Cr3O8 in P-1; r2SCAN+U; max. atomic moment: 1.62 Bohr magnetons; saturation magnetization: 0.00 T; energy gain of the FM state over the most stable alternative spin configuration: -6.4 meV per magnetic atom
Fe2WSi in P3m1; DFT (r2SCAN); total magnetic moment per atom: 0.05 μB/atom
ordered Sr0.75Ca0.25O in Pm-3m; AFQMC on cohesion (with the RPA's size correction); auxiliary-field QMC cohesive energy E_coh: 5.26 eV/atom; fraction of the cohesive energy due to electron correlation: 36 %
Sb2O3 (antimony trioxide) in Iba2; r2SCAN+D4; E_form: -1.41 eV/atom [experiment: Sb2O3 (phase not stated): formation enthalpy -168.4 kcal/mol (298 K)]
Zr2NCl2 in P-3m1; r2SCAN+rVV10; crystallographic density Dx: 4.97 g cm⁻³; energy relative to the most stable decomposition products: -3 meV atom⁻¹; cohesive energy: 5.91 eV/atom; N(EF): 0.21 per eV per atom
RbPaSe3 in Pm-3m; hybrid DFT (HSE06); computed bandgap: 1.57 eV
kotulskite (PdTe) in P63/mmc; r2SCAN+rVV10; E_form: -0.36 eV/atom [experiment: formation enthalpy -9 kcal/mol (298 K)]
Ru2MnSb in P4/mmm; DFT (r2SCAN); total magnetic moment per atom: 0.00 μB/atom
Na2LiAlAs2 in Ibam; r2SCAN+rVV10; crystallographic density Dx: 3.12 g cm⁻³; energy relative to the most stable decomposition products: 10 meV atom⁻¹; cohesive energy: 3.05 eV/atom
V2Al in I4/mmm; DFT (r2SCAN); computed bandgap: 0.00 eV
Fe4O6·3H2O in P1; r2SCAN+rVV10; crystallographic density Dx: 3.89 g cm⁻³; energy relative to the most stable decomposition products: 76 meV atom⁻¹; cohesive energy: 4.47 eV/atom
Na2Ho3F11 in P1; DFT (r2SCAN); cell volume per atom: 13.5 Å3/atom
Lu2NbO5F in P2/c; hybrid DFT (HSE06); cell volume per atom: 12.4 Å3/atom
V2Ni7Ge in C2/m; DFT (r2SCAN); cell volume per atom: 11.1 Å3/atom
Fe2PdPt in P4/mmm; DFT (r2SCAN); cell volume per atom: 13.8 Å3/atom
Cs3CoCl5 in I4/mcm; r2SCAN+U+rVV10; cell volume per atom: 33.1 Å3/atom [experiment: volume 32.97 Å³/atom (diffraction)]
Ag3BiS3 in R3m; r2SCAN+D4; total magnetic moment per atom: 0.00 μB/atom
YSF (yttrium fluorosulfide) in P6_3/mmc; hybrid DFT (HSE06); E_form: -3.20 eV/atom
KZn4P3 in R-3m; r2SCAN+rVV10; total magnetic moment per atom: 0.00 μB/atom
NH4Se2Br3 in C2; DFT (r2SCAN); computed bandgap: 1.90 eV
TiTa2WN4 in P-6m2; DFT (r2SCAN); E_form: -1.16 eV/atom
Ag2Se (silver selenide) in Cmcm; DFT (r2SCAN); crystallographic density Dx: 7.13 g cm⁻³; energy relative to the most stable decomposition products: 18 meV atom⁻¹; cohesive energy: 2.87 eV/atom [experiment: Ag2Se (P212121): density 8.216 g/cm³ (288 K), cohesive energy 2.91 eV per atom (heats of formation)]
TaGeAs in P4/nmm; DFT (r2SCAN); crystallographic density Dx: 10.74 g cm⁻³; energy relative to the most stable decomposition products: 33 meV atom⁻¹; cohesive energy: 5.29 eV/atom; N(EF): 0.26 per eV per atom
Ni2AlSi in P6_3/mmc, compare: mixture; DFT (LDA); V0 (LDA): 11.63 Å3/atom; formation energy in the local density approximation: -0.675 eV/atom